First-principles data

CsCl-type BaO [Pm-3m]
functional: HSE06 hybrid DFT
calculated energy band gap: 3.17 eV
experiment: BaO (Fm-3m): band gap = 4.2 eV (single crystal)

C₂₈H₁₅N₅ [#2], at 1.5 GPa
functional: SCC-DFTB+LJ (tight binding)
calculated energy band gap: 0.23 eV

SrMnAs₂ [#139], at 1.5 GPa
functional: GAM
calculated energy band gap: 0.00 eV

WPdNi2Ge2 [P4mm], +2.25% shear strain between [110] and [001]
functional: HSE06 hybrid DFT
calculated energy band gap: 0.00 eV

CoGaGe [#62], -2.25% biaxial strain in the (001) plane, other dimensions held
functional: r2SCAN meta-GGA
calculated energy band gap: 0.00 eV

γ-dinickel orthosilicate, +3% biaxial strain in the (001) plane, other dimensions held
functional: DFT (PBEsol)
calculated energy band gap: 0.73 eV

Au₂CuPbTe₄ [#121]
functional: HSE12
calculated energy band gap: 0.00 eV

C₆H₁₀O₃ [#145]
functional: evGW@r2SCAN
calculated energy band gap: 9.19 eV

Pb₃Sn₂HgS₆ [#12]
functional: DFT-LDA
remark: doubtful: the gap is so narrow that the bands may be crossed or inverted
calculated energy band gap: 0.03 eV

vanadium(IV) fluoride [#14], no spin
functional: DFT-LDA
calculated energy band gap: 0.00 eV

Ag₂CdZn₃Ga₂S₈ [#1]
functional: vdW-DF-cx
calculated energy band gap: 1.62 eV

NbC [P-6m2], -0.8% uniaxial strain along [0001]
functional: BEEF-vdW
calculated energy band gap: 0.00 eV
experiment: unstrained NbC (phase not stated): band gap = 0 eV (a metal, no gap)

4H-carborundum, +1.5% shear strain between [1-100] and [11-20]
functional: evGW@r2SCAN
calculated energy band gap: 3.32 eV
experiment: unstrained SiC (4H, P63mc): band gap = 3.2 eV (298 K)

Ta₄RhNi [#97]
functional: HSE12s
calculated energy band gap: 0.00 eV

NaAgTa₂N₄ [#1]
functional: GW (G0W0@r2SCAN)
calculated energy band gap: 2.65 eV

FeZn₇ [#225]
functional: MS1
calculated energy band gap: 0.00 eV

HgTlN₃O₆ [#146]
functional: PBE0
calculated energy band gap: 3.60 eV

V4Pd [Fmmm], at 4 GPa
functional: HSE06 hybrid DFT
calculated energy band gap: 0.00 eV

Sb₂SSe₂ [#160]
functional: evGW@r2SCAN
calculated energy band gap: 0.67 eV
experiment: Sb2SSe2 (alloy, Pnma): band gap = 1.25 eV (nanostructure, optical absorption)

Cs₂TiWN₄ [#82]
functional: PBEsol0+SOC
calculated energy band gap: 3.22 eV

Ge₅SiC₄ [#44], at 9 GPa
functional: BLYP
calculated energy band gap: 0.00 eV

Ti₃V₃MoCo [#146]
functional: r2SCAN+rVV10
calculated energy band gap: 0.00 eV

Ca₄AgSnN₂ [#38], +2.4% uniaxial strain along [001]
functional: DFT (PBEsol)
calculated energy band gap: 0.00 eV

carbon dioxide [#60]
functional: HSE06+D3
calculated energy band gap: 8.35 eV